Benchmark for cubanite (CuFe2S3) (Pnma)

Volume. Calculations give 18.1 Å³/atom with r2SCAN+rVV10, 18.22 Å³/atom with MS2, 19.66 Å³/atom with LAK, 18.06 Å³/atom with DFT-PBE, 18.38 Å³/atom with DFT-r2SCAN, 18.55 Å³/atom with r2SCAN, at 300 K with vibrations, 17.6 Å³/atom with rev-vdW-DF2, 18.77 Å³/atom with r2SCANh, 18.09 Å³/atom with r2SCAN+D4, 17.58 Å³/atom with OFR2, 19.27 Å³/atom with PBE0, 19.31 Å³/atom with DFT-HSE06, 17.22 Å³/atom with vdW-DF-cx and 18.82 Å³/atom with BEEF-vdW. Measurements give 18.68 Å³/atom (diffraction), 18.65 Å³/atom (diffraction), 18.58 Å³/atom (diffraction) and 18.59 Å³/atom (diffraction).

Bulk modulus. Calculations give 58.6 GPa with B3LYP, 66.8 GPa with rev-vdW-DF2, 67.2 GPa with rVV10, 70.2 GPa with HSEsol, 67.9 GPa with MS2, 64.8 GPa with PBE0, 64.6 GPa with DFT-PBE, 72.6 GPa with r2SCAN+rVV10, 67.7 GPa with r2SCAN0, 57.2 GPa with RPBE, 55.2 GPa with vdW-DF2, 59.8 GPa with PBE+U, 70.1 GPa with DFT-r2SCAN and 64 GPa with DFT-HSE06. Experiment gives 55.3 GPa (cubanite, single crystal, isothermal, pressure derivative assumed 4, static compression).

Density. Calculations give 4.09 g/cm³ with DFT-r2SCAN. Experiment gives 4.11 g/cm³ (cubanite).